[DFT (PBEsol)] tetragonal Ba2ScBiO6 (P4/mmm), P4/mmm atomic arrangement with 67% mixed pairs: energy relative to the Fm-3m ordering = 36.62 meV/atom
[DFT (PBEsol)] A15 Ta3Au (Pm-3n), -3% biaxial strain in the (111) plane: mean atomic volume = 17.0 Å3/atom; vs measured: unstrained Ta3Au (Pm-3n): volume 17.78 Å³/atom (diffraction)
[DFT (PBEsol)] rhombohedral Ti2Zn3Rh3 (R-3m): mean atomic volume = 13.9 Å3/atom
[DFT (r2SCAN)] trigonal ordered In0.25Al0.75Sb0.25As0.75 (P3m1), +1% isotropic strain within the (0001) plane: average electron effective mass = 0.12 m_e
[DFT (PBEsol)] monoclinic Hf3CdHg2Ga6 (C2/m), 9 GPa: mean atomic volume = 16.5 Å3/atom
[hybrid DFT (HSE06)] CsTaBr6 (C2/m), on the lattice of CsTaCl6: theoretical Eg = 2.83 eV
[DFT (r2SCAN)] tetragonal YSc2Sb3 (I4/mmm): bulk modulus K = 67 GPa
[AM05] orthorhombic YBO2Se (Cmc21), under uniaxial strain of +2.4% in the [010] direction: mean atomic volume = 19.5 Å3/atom
[DFT (PBEsol)] triclinic C9H7N5 (P-1): theoretical Eg = 3.72 eV
[DFT (LDA)] cubic Sn3Ga (Pm-3m), lattice parameters set to Cu3Ga values: theoretical Eg = 0.00 eV
[rev-vdW-DF2] tetragonal ordered LiMg0.5Cd0.5F3 (P4/mmm): mean atomic volume = 14.6 Å3/atom
[TPSS] orthorhombic ordered PbS0.25Se0.25Te0.5 (Fmmm) (remark: doubtful: it includes the strain energy of another functional's geometry): heat of formation = -0.47 eV per atom
[PET-OMat-S (machine-learned potential)] orthorhombic WNi3 (Pmmn): heat of formation = -0.12 eV per atom
[DFT (PBEsol)] orthorhombic Hf4CoNi3Si4 (Pmm2): frequency of the lowest Γ-point optical mode (negative values denote imaginary frequencies) = 21.44 cm⁻¹
[hybrid DFT (HSE06)] monoclinic Ni4In3Sn3 (P2/c): electronic DOS in a window of about ±0.4 eV centered on the Fermi energy = 0.292 states/eV per atom
[DFT (r2SCAN)] cubic SrZrF6 (Fm-3m) (remark: doubtful): harmonic mean of the directional hole effective masses = 6.125 m_e
[EAM (force field)] NiTi (P-3) (remark: doubtful): mean atomic volume = 14.2 Å3/atom; vs measured: volume 13.66 Å³/atom (diffraction)
[rev-vdW-DF2] TiSnTeS3, 2D sheet, lattice parameters set to ZrSnTeS3 values: electronic DOS in a window of about ±0.2 eV centered on the Fermi energy = 0.218 states/eV per atom
[rVV10] C24H20O4 (P21/c), at 4 GPa (remark: without LO-TO splitting): highest optical phonon frequency at Γ = 3192 cm⁻¹
[PBEsol+SOC] rhombohedral MgVO3 (R-3), ferromagnetic: theoretical Eg = 0.00 eV
[MACE-MPA-0 (machine-learned potential)] monoclinic Co2Pt2Cu3 (C2/m): mean atomic volume = 13.0 Å3/atom
[MACE-MPA-0 (machine-learned potential)] Fe5RhCu2 (I4/mmm): G_VRH = 48.24 GPa, VRH-averaged elastic modulus E = 131.8 GPa, C11 = 276.1 GPa, C12 = 61.00 GPa, C13 = 151.1 GPa, C33 = 193.6 GPa
[DFT (r2SCAN)] rhombohedral La2NiAlO6 (R-3), antiferromagnetic order between adjacent (0001) planes: D_calc = 6.861 g/cm3, mean NN distance = 2.018 Å
[GFN1-xTB (tight binding)] monoclinic Zr3TaSe8 (P2/m) (remark: doubtful: it relaxed to a cell whose proportions differ from the given one's by over 8%): mean atomic volume = 22.9 Å3/atom